{"formula": "Cs2CuF4", "sg": "I4/mmm", "xc": "PBEsol", "lattice parameter a [angstrom]": 4.268, "lattice parameter c [angstrom]": 14.18, "density ρ [g/cm³]": 5.210, "⟨d_NN⟩ [angstrom]": 2.287, "measured": "a = 4.408, c = 14.03 Å (K2NiF4 type)"}
{"formula": "HfZrTi2O8", "sg": "Pm", "xc": "PBEsol", "V/N [Å³ per atom]": 18.4}
{"formula": "La2ScAlO6", "sg": "P4/mmm", "case": "external pressure of 1.5 GPa", "xc": "MACE-MPA-0 (machine-learned potential)", "V/N [Å³ per atom]": 12.2}
{"formula": "InAlSe3", "sg": "R-3", "xc": "PBEsol", "remark": "without LO-TO splitting", "top zone-centre optical mode [1/cm]": 308}
{"formula": "γ-Sn3N4", "xc": "HSE06@PBE", "calculated electronic band gap [eV]": 1.55, "measured": "band gap 1.55 eV (γ, spinel)"}
{"formula": "InBAlN3", "sg": "P21", "xc": "PBE", "ΔH_f [eV/atom]": -0.80}
{"formula": "MnPdNi2", "sg": "R3m", "xc": "MACE-MPA-0 (machine-learned potential)", "remark": "not the ground state", "V/N [Å³ per atom]": 12.9}
{"formula": "Ni2GeSi", "sg": "P21/m", "case": "-1% uniaxial strain along [010]", "xc": "PBE", "electronic density of states near the Fermi level (within about 0.2 eV) [states/eV per atom]": 0.322, "elastic strain energy [meV per atom]": 0.420, "uniaxial stress (tension positive) [GPa]": -1.094}
{"formula": "InGaS2", "sg": "P-6m2", "xc": "PBE+D3(BJ)", "m_e* [mₑ]": 0.16}
{"formula": "BaCo2AsPO8", "sg": "R3", "xc": "LDA", "calculated electronic band gap [eV]": 0.00}
{"formula": "KNaGa2Te4", "sg": "I422", "case": "-1% uniaxial strain along [110]", "xc": "HSE06", "calculated electronic band gap [eV]": 1.06}
{"formula": "Co4OsN4", "sg": "P-43m", "xc": "PBEsol", "ΔH_f [eV/atom]": 0.27}
{"formula": "quartz (SiO2)", "sg": "P3221", "case": "(0001) biaxial strain, ε = -4.5%", "xc": "PBEsol+D3(BJ)", "V/N [Å³ per atom]": 11.4, "measured": "unstrained SiO2 (P3221): volume 13.03 Å³/atom (diffraction)"}
{"formula": "Ti4InAlN2", "sg": "P-6m2", "case": "(11-20) biaxial strain, ε = +2.4%", "xc": "PBEsol", "(11-20) out-of-plane strain [%]": -1.190}
{"formula": "Ba3Hf3Al2C2", "sg": "P-4m2", "xc": "PBE", "V/N [Å³ per atom]": 24.8}
{"formula": "Al5C3N", "sg": "P63/mmc", "case": "[0001] axis strained uniaxially by +2%", "xc": "PBEsol", "static dielectric constant ε_0": 21.2}
{"formula": "MoSeTe", "sg": "P-6m2", "case": "(0001) biaxial strain, ε = +1%", "xc": "HSE06@PBE", "calculated lowest direct bandgap [eV]": 1.033}
{"formula": "BiSb5Se9", "case": "ultrathin sheet", "xc": "HSE06@PBE", "E_vac − E_VBM [eV]": 5.66}
{"formula": "AgYSi2O6", "sg": "P4/mmm", "case": "external pressure of 4 GPa", "xc": "GLLB-SC", "calculated electronic band gap [eV]": 5.51}
{"formula": "CoNiO2", "sg": "R-3m", "xc": "SevenNet-l3i5 (machine-learned potential)", "remark": "doubtful: it relaxed to a cell whose proportions differ from the given one's by over 8%", "V/N [Å³ per atom]": 9.8}
{"formula": "GaAlSb2", "sg": "C2/m", "case": "(001) biaxial strain, ε = +1%", "xc": "PET-OMAD-S (machine-learned potential)", "V/N [Å³ per atom]": 22.9}
{"formula": "InGaAl2Sb4", "sg": "Cm", "case": "[001] axis strained uniaxially by +0.5%", "xc": "PET-OMat-S (machine-learned potential)", "V/N [Å³ per atom]": 31.7}
{"formula": "BaZrO3", "sg": "I4/mcm", "case": "uniaxial ε_[001] = -1.5%, ε_⊥ = 0", "xc": "rigid-ion Morse (force field)", "remark": "doubtful", "elastic strain energy [meV per atom]": 4.155, "uniaxial stress (tension positive) [GPa]": -6.204}
{"formula": "rock-salt InSb", "sg": "Fm-3m", "xc": "PBE", "electronic density of states near the Fermi level (within about 0.2 eV) [states/eV per atom]": 0.625, "mean carrier speed at the Fermi energy [10⁵ m/s]": 10.04}
{"formula": "InLuO3", "sg": "P3m1", "xc": "PBE", "density ρ [g/cm³]": 8.781, "⟨d_NN⟩ [angstrom]": 2.199, "lattice parameter a [angstrom]": 3.513, "lattice parameter c [angstrom]": 5.977, "average distance from the In site to its 7 nearest neighbors [angstrom]": 2.336, "measured": "InLuO3 (P63cm): density 8.3 g/cm³"}
{"formula": "WMn2Al", "sg": "Fm-3m", "xc": "WC", "net magnetization [μB/atom]": 0.23}
{"formula": "wurtzite InN", "xc": "PBEsol", "remark": "doubtful", "elastic stiffness coefficient c44 [GPa]": 46.72, "Hill-averaged Poisson ratio": 0.327, "H_V (empirical estimate) [GPa]": 7.973, "polycrystalline longitudinal sound velocity [km/s]": 5.455, "S-wave velocity of the polycrystalline material [km/s]": 2.766, "Debye temperature from elastic constants [K]": 370.2, "measured": "Vickers hardness 11.2 GPa, Debye temperature 660 K (calorimetric, fit over narrow temperature range, heat capacity Debye fit); InN (P63mc): C44 55 GPa (film, grazing-incidence inelastic x-ray scattering)"}
{"formula": "Zr2CS MAX phase", "case": "external pressure of 5 GPa", "xc": "MACE-MPA-0 (machine-learned potential)", "V/N [Å³ per atom]": 15.1, "measured": "Zr2CS (P63/mmc) at ambient pressure: volume 15.12 Å³/atom (diffraction)"}
{"formula": "fluorite-type LuH2", "sg": "Fm-3m", "case": "(001) biaxial strain, ε = -3%", "xc": "PBEsol", "electronic density of states near the Fermi level (within about 0.2 eV) [states/eV per atom]": 0.190, "mean carrier speed at the Fermi energy [10⁵ m/s]": 7.235, "elastic strain energy [meV per atom]": 9.426, "average of the two in-plane principal stresses (tension taken as positive) [GPa]": -4.921}
{"formula": "Mg3ZnO4", "sg": "Pm-3m", "case": "[110] axis strained uniaxially by -0.5%", "xc": "GW (G0W0@PBE)", "calculated lowest direct bandgap [eV]": 5.174}
{"formula": "MoZr2N3", "sg": "P-3m1", "xc": "PBE", "V/N [Å³ per atom]": 11.4}
{"formula": "HfMo3N4", "sg": "P-3m1", "xc": "LDA", "calculated electronic band gap [eV]": 0.00}